Computed values

We ran DFT (PBEsol) on a N dopant on a C site in molybdenum hemicarbide [Pbcn] (1 in 8) and found that its N(E) within ~0.4 eV of E_F is 0.585 states/eV per atom.

We ran v2-sregTM on a vanadium dopant on a Nb site (4-fold site) in ordered NbWS2.5Te1.5 [Pm] (1 in 4) and found that its N(E) within ~0.4 eV of E_F is 0.354 states/eV per atom, its spin polarization near the Fermi level is -11.63 %, its net magnetic moment of the simulation cell (spin only) is 2.152 μB and its maximum site-projected spin moment is 1.358 μB.

We ran r2SCAN+SOC on a neutral Ag monovacancy in In4AgAu [P4/mmm] (24-atom cell) and found that its N(E) within ~0.4 eV of E_F is 0.355 states/eV per atom.

When a P dopant on a Se site in Bi2Ni3Se2 [I213] (1 in 8) is calculated with r2SCAN meta-GGA, the N(E) within ~0.4 eV of E_F is 0.360 states/eV per atom.

When Cu3SbSe4 [P-43m] is calculated with HSE06 hybrid DFT, the N(E) within ~0.4 eV of E_F is 0.144 states/eV per atom.

We ran r2SCAN meta-GGA on neutral Sc on the Al site in AlMnSc [Imma] (36-atom cell) and found that its N(E) within ~0.4 eV of E_F is 0.921 states/eV per atom, its spin polarization near the Fermi level is -39.14 %, its net magnetic moment of the simulation cell (spin only) is 28.01 μB and its maximum site-projected spin moment is 2.997 μB.

When a neutral Sc monovacancy (next to 4 In and 8 Sc) in ordered Sc3In0.5Ga0.5 [P4/mmm] (32-atom cell) is calculated with DFT (PBEsol) (remark: doubtful: the average over energy may be far from the value at the Fermi level itself, and can even change the other way), the N(E) within ~0.4 eV of E_F is 1.315 states/eV per atom.

When KFeF3 [Pm-3m] is calculated with r2SCAN+rVV10 (remark: doubtful: the run may have ended in a false, metastable or unconverged electronic or spin state), the N(E) within ~0.4 eV of E_F is 0.642 states/eV per atom.

We ran HSE06 hybrid DFT on In4CuIr [Fmmm] and found that its N(E) within ~0.4 eV of E_F is 0.421 states/eV per atom.

We ran r2SCAN meta-GGA on RuIr4 [I4/m] and found that its N(E) within ~0.4 eV of E_F is 0.882 states/eV per atom.

We ran HSE06 hybrid DFT on neutral Ti on the Mo site (site 2 of 2) in NbMo2TiSe8 [Pmm2] (24-atom cell) and found that its N(E) within ~0.4 eV of E_F is 0.360 states/eV per atom.

We ran r2SCAN meta-GGA on neutral Sc on the Cu site in CuNi4Sc [F-43m] (24-atom cell) and found that its N(E) within ~0.4 eV of E_F is 0.797 states/eV per atom.

When dizirconium silicide [I4/mcm] is calculated with optB86b-vdW, the N(E) within ~0.4 eV of E_F is 0.614 states/eV per atom.

We ran DFT (PBEsol) on As substituting for Si (5-fold site) in La2ScPd4Si3 [C222] (1 in 9) and found that its N(E) within ~0.4 eV of E_F is 0.633 states/eV per atom.

When GaAgSr2 [P21/m] is calculated with r2SCAN meta-GGA, the N(E) within ~0.4 eV of E_F is 0.658 states/eV per atom.

When neutral Ag on the Ga site (9-fold site) in Ga8InAg6 [R-3] (30-atom cell) is calculated with HSE06 hybrid DFT (remark: doubtful), the N(E) within ~0.4 eV of E_F is 0.246 states/eV per atom.

When a P dopant on a C site (site 1 of 3) in ZrHfCN [P3m1] (8.33% P) is calculated with DFT (PBEsol), the N(E) within ~0.4 eV of E_F is 0.258 states/eV per atom.

When Fe2Co3Ge [P-3m1] is calculated with r2SCAN meta-GGA, the N(E) within ~0.4 eV of E_F is 0.285 states/eV per atom, the spin polarization near the Fermi level is -8.46 % and the maximum site-projected spin moment is 3.178 μB.

We ran r2SCAN+D3(BJ) on V2PtSe6 [C2/m] and found that its N(E) within ~0.4 eV of E_F is 0.405 states/eV per atom, its spin polarization near the Fermi level is 56.26 % and its maximum site-projected spin moment is 1.356 μB.

We ran HSEsol on a Rh dopant on a Si site in α-diplatinum silicide (1 in 8) and found that its N(E) within ~0.4 eV of E_F is 0.355 states/eV per atom.

When Bi2CoSc4Zr2 [Amm2] is calculated with r2SCAN+rVV10, the N(E) within ~0.4 eV of E_F is 0.885 states/eV per atom.

We ran DFT-LDA on a neutral Ga self-interstitial in GaMg2Ge [P21/m] (32-atom cell) and found that its N(E) within ~0.4 eV of E_F is 0.295 states/eV per atom.

We ran DFT (PBEsol) on neutral W on the Al site (next to 9 Al and 3 W) in Al5W [P-1] (36-atom cell) and found that its N(E) within ~0.4 eV of E_F is 0.285 states/eV per atom.

When a neutral Ga monovacancy in Ga2RhSc3 [P4/mmm] (24-atom cell) is calculated with r2SCAN meta-GGA, the N(E) within ~0.4 eV of E_F is 0.496 states/eV per atom.

When an Al dopant on a Ga site in Ga2Cu9Sc [R-3m] (1 in 8) is calculated with HSE06 hybrid DFT, the N(E) within ~0.4 eV of E_F is 0.398 states/eV per atom.

We ran HISS on a Sb dopant on a Si site (4-fold site) in ZnPd4Sr2Si3 [P-4m2] (1 in 12) and found that its N(E) within ~0.4 eV of E_F is 0.347 states/eV per atom.

When a Mn dopant on a Ni site in GaNiRuV [I-4m2] (1 in 8) is calculated with r2SCAN meta-GGA, the N(E) within ~0.4 eV of E_F is 0.646 states/eV per atom.

We ran v2-sregTM on CaAu8Al4 [C2/m] and found that its N(E) within ~0.4 eV of E_F is 0.316 states/eV per atom.

When AlNiS2 [I-42d] is calculated with optB86b-vdW, the N(E) within ~0.4 eV of E_F is 0.600 states/eV per atom, the spin polarization near the Fermi level is -64.04 % and the maximum site-projected spin moment is 0.801 μB.

We ran DFT (PBEsol) on ordered ScHf0.5Zr2.5N4 [I4/mmm] and found that its N(E) within ~0.4 eV of E_F is 0.297 states/eV per atom and its energy of mixing ΔE_mix (reference states: ScZr3N4 and ScHf3N4, both in space group Pm-3m) is -1.857 meV atom⁻¹.

We ran HSE06 hybrid DFT on InCu4Mn [P63mc] and found that its N(E) within ~0.4 eV of E_F is 0.225 states/eV per atom, its spin polarization near the Fermi level is 13.62 % and its maximum site-projected spin moment is 4.497 μB. Measurements on it find an ordered moment of 4.5 μB (for Mn, at 22 K, by neutron diffraction).

When In7AlPSb7 [Pm] is calculated with DFT (PBEsol), the N(E) within ~0.4 eV of E_F is 0.394 states/eV per atom.